Experimentally, CuAs2O4 (P42/mbc) has a net moment of 0.15 μB/atom (at 1.85 K, by SQUID magnetometry, on randomly oriented crystals). rVV10 predicts that trippkeite copper(II) metaarsenite (remark: in its own antiferromagnetic order) has a total magnetic moment per atom of 0.00 μ_B/atom.
MS2 predicts that spinel LiTi<sub>2</sub>O<sub>4</sub> has a total magnetic moment per atom of 0.09 μ_B/atom.
r2SCAN+D4 gives ScNi2 (space group Fd-3m) a total magnetic moment per atom of 0.00 μ_B/atom.
Measurements on Eu3Fe5O12 (Ia-3d) find a saturation moment per atom of 0.139 μB (garnet, 0 K). DFT (PBEsol) predicts that EuIG (europium iron garnet) has a total magnetic moment per atom of 0.65 μ_B/atom.